Computed values

## argyrodite-type Ag7AsS6
r²SCAN results
formation energy: -0.15 eV atom⁻¹
experiment: formation enthalpy -201 kJ/mol (by electromotive force measurements)

## orthorhombic dimolybdenum carbide
BEEF-vdW results
atomic volume: 12.6 Å³/atom

## PbBi2S4 (lead bismuth sulfide) (space group Pnma, orthorhombic)
vdW-DF-cx results
calculated smallest valence-to-conduction band separation at the same k-point: 1.10 eV

## α-potassium hydrogen fluoride (space group I4/mcm, tetragonal)
HSE06+D3 results
calculated smallest valence-to-conduction band separation at the same k-point: 9.43 eV

## potassium chloride
MS2 results
longitudinal acoustic velocity (vL): 4.06 km/s
shear wave velocity: 2.28 km/s
Debye temperature TD: 234 K
experiment: longitudinal speed of sound 3.933 km/s (rock salt, 295 K, Hill average from single-crystal elastic constants, ultrasonic pulse), transverse speed of sound 2.178 km/s (NaCl structure, polycrystal, derived from elastic constants and density, VRH average), Debye temperature 230 K (approximate)

## uranium trialuminide (space group Pm-3m, cubic)
rVV10 results
cell parameter a: 4.287 Å
experiment: a = 4.287 Å (cubic)

## beryllium hexaaluminate (space group P21/c, monoclinic)
HSE06+D3 results
atomic volume: 8.4 Å³/atom

## cesium manganese tribromide (space group P63/mmc, hexagonal)
PBEsol results
G_iso: 7.17 GPa
tensile modulus (isotropic): 18.6 GPa
ν_iso: 0.295
C11: 27.2 GPa
C12: 9.4 GPa
C13: 6.1 GPa

## cesium silver bismuth chloride double perovskite
r2SCAN0 results
calculated smallest valence-to-conduction band separation at the same k-point: 4.88 eV

## ZnWO4 (space group P2/c)
PBE0, Reuss's bound, as under hydrostatic pressure results
bulk modulus K: 144 GPa
experiment: bulk modulus 145 GPa (wolframite, powder, high-pressure x-ray diffraction)

## zinc-blende GaSb (space group F-43m)
revPBE+D3 results
formation energy: -0.08 eV atom⁻¹
experiment: formation enthalpy -41.9 kJ/mol

## ε-SnCu3 (space group Cmcm, orthorhombic)
SCAN results
formation energy: 0.01 eV atom⁻¹
experiment: SnCu3 (ε): formation enthalpy -30 kJ/mol

## orthorhombic BeSiN2 (space group Pna21)
revPBE+D3 results
C33: 534 GPa
C44: 159 GPa
C66: 186 GPa

## cubic Laves phase Mo2Zr
optB88-vdW results
C33: 253 GPa
C44: 60.4 GPa
C66: 60.4 GPa

## K2PdSe10 (potassium palladium selenide) (space group Pbam, orthorhombic)
PBE results
atomic volume: 31.8 Å³/atom

## alpha-calcium silicon nitride
r2SCAN+D3 results
calculated VBM–CBM gap: 4.04 eV
experiment: optical gap 4.16 eV (orthorhombic, powder, diffuse reflection spectrum)

## NaNO2 (space group Imm2)
AM05 results
C33: 53.7 GPa
C44: 11.8 GPa
C66: 10.0 GPa

## crocoite (lead chromate)
vdW-DF3-opt2 results
G_iso: 21.8 GPa
tensile modulus (isotropic): 57.3 GPa
ν_iso: 0.313
C11: 111 GPa
C12: 23.2 GPa
C13: 31.9 GPa

## AgAsSe2 (space group R-3m)
PBE results
atomic volume: 21.8 Å³/atom
experiment: volume 22.54 Å³/atom (diffraction)

## A-type cerous oxide
optB86b-vdW results
cell parameter a: 3.821 Å
lattice constant c: 5.986 Å
experiment: a = 3.88, c = 6.06 Å (D5_2 type, trigonal)

## wurtzite CdSe (space group P63mc)
PBE+D3 results
remark: of the electrons alone, at long wavelengths
index of refraction: 2.75
n_max − n_min: 0.0128
experiment: refractive index 2.56 (low-intensity index), size of the birefringence 0.019 (single crystal, positive uniaxial)

## rock-salt potassium bromide (space group Fm-3m, cubic)
PET-MAD, Reuss's bound at 300 K, on a structure that the potential relaxed and DFT didn't results
bulk modulus K: 13 GPa
experiment: bulk modulus 14.8 GPa (rocksalt, 293 K)

## rock-salt chromium mononitride
HSE06+D3 results
Cr spin magnetic moment ms: 2.40 Bohr magnetons
experiment: ordered moment 2.4 μB (for Cr, in the orthorhombic phase below the Néel point, by neutron diffraction)

## perovskite potassium trifluorozincate
r²SCAN results
G_iso: 39.9 GPa
tensile modulus (isotropic): 103 GPa
ν_iso: 0.296
C11: 144 GPa
C12: 54.7 GPa
C13: 54.7 GPa
experiment: shear modulus 39.2 GPa (cubic perovskite, 295 K, Hill average of measured single-crystal elastic constants, ultrasonic pulse), Poisson's ratio 0.289 (cubic perovskite, 295 K, Hill average of measured single-crystal elastic constants, ultrasonic pulse), C11 134.5 GPa, C12 52.7 GPa